Computed values

## rhombohedral SrPbF4 [R-3m]
SevenNet-l3i5 (machine-learned potential) results
bulk modulus: 66 GPa

## hexagonal NbW3Se8 [P-6m2]
DFT (LDA) results
remark: doubtful
density of states within about 0.4 eV of the Fermi level: 0.225 states/eV per atom

## MoCd6 [Fm-3m]
TPSS results
net magnetic moment: 0.0 μB/atom

## cubic yttrium scandate [Pm-3m]
GW (G₀W₀@LDA) results
theoretical band gap: 3.9 eV
observed: YScO3 (phase not stated): band gap = 5.8 eV (film, co-sputtered on Ge)

## monoclinic TaNbW2 [C2/m], C2/m order with 44% unlike pairs
SCAN results
remark: doubtful: it includes the strain energy of another functional's geometry
formation energy: 0.0 eV/atom

## orthorhombic Cd3BiSb [Cmme]
PET-OMAD-S (machine-learned potential) results
bulk modulus: 39 GPa

## hexagonal TaSnS2 [P63/mmc]
WC results
remark: doubtful: it includes the strain energy of another functional's geometry
formation energy: -0.9 eV/atom

## rhombohedral HfSSe [R3m], +2% uniaxial strain along [1-100]
DFT (LDA) results
theoretical smallest direct gap: 0.178 eV

## tetragonal lanthanum copper oxyselenide [P4/nmm], +2% biaxial strain in the (001) plane
r2SCANh results
theoretical smallest direct gap: 2.603 eV
observed: unstrained LaCuOSe (ZrCuSiAs type, P4/nmm): band gap = 2.8 eV

## hexagonal ErZn5 [P6/mmm], -1.5% uniaxial strain along [0001], other dimensions held
DFT-PBE results
remark: doubtful: the cells may be in different spin or electronic states, so their differences needn't come from the stated change
density of states within about 0.2 eV of the Fermi level: 1.099 states/eV per atom
spin polarisation near the Fermi level: -69.51 %
largest spin moment on one atom: 2.484 μB
energy relative to the unstrained cell: -6.655 meV/atom
uniaxial stress, positive in tension: -1.980 GPa

## monoclinic SrEuMg4Sb4 [P2/m]
PBEsol+U results
remark: doubtful
mean electron effective mass: 0.27 m_e

## trigonal Pb4HgSnTe6 [P-3m1]
HSEsol results
theoretical smallest direct gap: 0.939 eV

## monoclinic Ce3ZrO8 [C2/m], at 20 GPa
hybrid DFT (HSE06) results
theoretical smallest direct gap: 4.071 eV

## tetragonal Ba2NbSnO6 [P4/mmm]
DFT-PBEsol results
density: 6.755 g/cm³
mean distance to the nearest neighbour: 2.212 Å
lattice constant a: 4.148 Å
lattice constant c: 8.318 Å
mean distance from the Ba site to its 12 nearest neighbours: 2.937 Å

## rhombohedral Mg2Zn3O5 [R3m], at 2 GPa
vdW-DF2 results
mean electron effective mass: 0.23 m_e

## CsPbI2Br perovskite [P4/mmm]
DFT-PBEsol results
volume: 46 Å³/atom
observed: CsPbI2Br (P21/m): volume = 48.16 Å³/atom (295 K, diffraction)